formula & symmetry & functional & volume [Å³ per atom] & experiment \\
\hline
Sr3P2S8 & R-3c & r2SCAN+rVV10 & 25.9 & - \\
SrCaFe2As2F2 & P4mm & r2SCAN meta-GGA & 17.4 & - \\
Mg3As2 & Ia-3 & r2SCAN meta-GGA & 23.6 & volume = 23.43 Å³/atom (diffraction) \\
tetragonal CsPb2Cl5 & - & r2SCAN+rVV10 & 29.6 & volume = 30.19 Å³/atom (223 K, diffraction) \\
K2ThF6 & P-62m & r2SCAN meta-GGA & 15.8 & - \\
SrV(PO4)2 & C2/m & r2SCAN+U & 12.7 & - \\
scheelite-type AgTcO4 & I41/a & r2SCAN meta-GGA & 13.5 & volume = 13.84 Å³/atom (100 K, diffraction) \\
Ti2O(PO4)2 & P-1 & r2SCAN meta-GGA & 15.3 & volume = 14.88 Å³/atom (diffraction) \\
BaCuAs & P63/mmc & r2SCAN+rVV10 & 24.7 & - \\
Ba2NiRuO6 & R-3m & r2SCAN+U & 13.4 & - \\
Cs6Fe2O5 & C2/m & r2SCAN+U+rVV10 & 25.1 & - \\
GaGeAsSe & P3m1 & r2SCAN+rVV10 & 24.4 & - \\
Cs2Cu3HfF12 & R-3m & r2SCAN meta-GGA & 16.8 & - \\
ZrTiAs & I4/mmm & r2SCAN meta-GGA & 17.7 & - \\
α-Sm2S3 & - & r2SCAN meta-GGA & 22.9 & - \\
NaCaBe2(BO3)2F & Cc & r2SCAN meta-GGA & 10.1 & volume = 10.10 Å³/atom (293 K, diffraction) \\
ZnNi4O8 & R-3m & r2SCAN+U & 10.5 & - \\
RbTmO2 & R-3m & r2SCAN meta-GGA & 16.4 & volume = 16.57 Å³/atom (diffraction) \\
Ba3MgSb2O9 & P63/mmc & r2SCAN meta-GGA & 14.3 & volume = 14.21 Å³/atom (diffraction) \\
Zn4MnO5 & P3m1 & r2SCAN+U & 12.1 & - \\
MgMnP2O7 & C2 & r2SCAN+U & 11.0 & - \\
Ce3MgAlS7 & P63 & r2SCAN meta-GGA & 22.7 & - \\
ZnFeSnO4 & Imma & r2SCAN+U & 11.8 & - \\
BaLaGa3O7 & Cmm2 & r2SCAN meta-GGA & 15.1 & - \\
CaCu3Rh4O12 & Im-3 & r2SCAN meta-GGA & 10.1 & - \\
Ag2InGaO4 & P-3m1 & r2SCAN meta-GGA & 13.3 & - \\
CrSbS3 & Pnma & r2SCAN+rVV10 & 20.3 & - \\
Ba2PdZrO6 & Fm-3m & r2SCAN meta-GGA & 13.7 & - \\
CoBr2 & P-3m1 & r2SCAN+U+rVV10 & 24.7 & - \\
CdPtCl6 & P-31c & r2SCAN+rVV10 & 24.8 & - \\
Rb2Co3S4 & Ibam & r2SCAN meta-GGA & 22.8 & - \\
Ba3Cu2Al2F16 & P21 & r2SCAN meta-GGA & 13.4 & volume = 13.51 Å³/atom (diffraction) \\